We ran hybrid DFT (HSE06) on Mg2Zn4S2TeSe3 in C2 (remark: doubtful: it includes the strain energy of another functional's geometry) and found that its energy of mixing from MgZn2SSe2 and MgZn2STe2 in the Imm2 structure is 0.467 meV/atom.
When In4PAsSb2 in Pmm2 (at 1.5 GPa) is calculated with DFT-PBEsol, the volume is 29.7 Å³/atom.
When AgBC4PN3 in R3m is calculated with DFT (r2SCAN) (remark: doubtful: the cell and its end members may not have kept one structure), the energy of mixing from AgBC4N4 and AgBC4P4 in the P-43m structure is -27.91 meV/atom.
When YIn2GaO6 in P-6m2 is calculated with DFT-PBEsol, the volume is 13.1 Å³/atom.
We ran r2SCAN+rVV10 on AlIn4P4Sb in Imm2 (+0.75% [010] uniaxial strain) and found that its energy relative to the unstrained cell is 0.412 meV/atom and its uniaxial stress, positive in tension is 0.674 GPa.
We ran DFT-PBEsol on Ti2ZrNi4Sb4 in I-42m (+4.5% shear strain between [100] and [001]) and found that its calculated band gap is 0.67 eV.
When tetragonal PtS (biaxial ε∥ = -2.4%, (110) plane) is calculated with DFT-PBEsol, the energy relative to the unstrained cell is 9.620 meV/atom and the mean in-plane stress, positive in tension is -3.416 GPa.
When In2Na2OSe3 in C2 is calculated with BLYP, the calculated band gap is 1.27 eV.
We ran MVS on Al5ScN6 in P31m and found that its electron effective mass is 0.99 m_e.
We ran DD-RSH-CAM on AlB2N3 in P3m1 and found that its calculated band gap is 5.28 eV.
We ran vdW-DF2 on Cd6Se4TeS in Cm (remark: doubtful: it includes the strain energy of another functional's geometry) and found that its formation energy is -0.55 eV/atom.
When 3R-MoSSe in R3m is calculated with PBE0, the calculated band gap is 2.02 eV. Measurements on MoSSe (P3m1) find an optical gap of 1.68 eV (film, 1 layer, photoluminescence).
We ran PBEsol+D3(BJ) on Ga2PAs in Pmc21 and found that its calculated smallest direct gap is 0.979 eV. Experiment gives GaP0.5As0.5 (alloy, F-43m) a smallest direct gap of 2.04 eV (polycrystal, 1e+17 carriers per cm³, 300 K, electroreflectance).
We ran OFR2 on SnAg4Sb in P4/mmm (biaxial ε∥ = +1.5%, (110) plane) (remark: doubtful) and found that its energy relative to the unstrained cell is 2.536 meV/atom.
We ran SevenNet-l3i5 (machine-learned potential) on HfMoSi2C4 in P3m1 (+2% biaxial strain in the (0001) plane) (remark: without LO-TO splitting) and found that its highest zone-center phonon is 883 cm-1.
We ran BLYP on PdZr8 in I4/mmm (remark: doubtful: it includes the strain energy of another functional's geometry) and found that its formation energy is -0.09 eV/atom.
We ran DFT-PBEsol on Cu7Ag in P4/mmm (remark: without LO-TO splitting) and found that its highest zone-center phonon is 255 cm-1.
We ran DFT-PBEsol on Cu4Cs4TeSe3 in Cm (remark: doubtful) and found that its hole mass (harmonic mean over directions) is 0.484 m_e.
We ran DFT-PBEsol on SnAl3 in Pm-3m and found that its electron-phonon coupling constant λ is 0.938 and its electrons' mean free path at 300 K is 7.736 nm.
When SnCdCu2TeS3 in Cm is calculated with hybrid DFT (HSE06), the calculated band gap is 0.87 eV.
We ran DFT-PBEsol on LiRbSO4 in F-43m and found that its electron effective mass is 0.61 m_e.
We ran DFT (r2SCAN) on Ba2OPo in P4/nmm and found that its hole mass (harmonic mean over directions) is 0.637 m_e.
When Sc2SnSiO7 in Cm is calculated with rigid-ion Morse (force field) (remark: doubtful: it relaxed to a cell whose proportions differ from the given one's by over 8%), the lowest optical phonon at the zone centre (negative if imaginary) is -56.77 cm⁻¹.
When AlNiZnHf in F-43m is calculated with DFT-PBEsol (remark: without LO-TO splitting), the highest zone-center phonon is 264 cm-1.
When Ca2Cu4Te3Se in Cm is calculated with DFT-PBEsol (remark: doubtful), the static dielectric constant is 16.3.
When CuWHf in P4/nmm is calculated with DFT-PBEsol, the bulk modulus is 190 GPa.
When AlTlCu2S4 in I-42m is calculated with PBEsol+U (remark: without LO-TO splitting), the highest zone-center phonon is 455 cm-1.
We ran DFT-PBEsol on Mg4STe3 in R3m and found that its formation energy is -0.93 eV/atom.
We ran DFT-PBEsol on SnRh2Y in I4/mmm and found that its elastic Debye temperature is 306.6 K.
When ThCa2S4 in Cmmm (-1.5% [001] uniaxial strain) is calculated with DFT-PBEsol, the energy relative to the unstrained cell is 1.686 meV/atom and the uniaxial stress, positive in tension is -1.353 GPa.
When antiperovskite SnCa3O in Pm-3m is calculated with DFT-PBEsol, the bulk modulus is 60 GPa.
We ran hybrid DFT (HSE06) on Al3PtIr2Ti3 in P-62m and found that its bulk modulus is 195 GPa.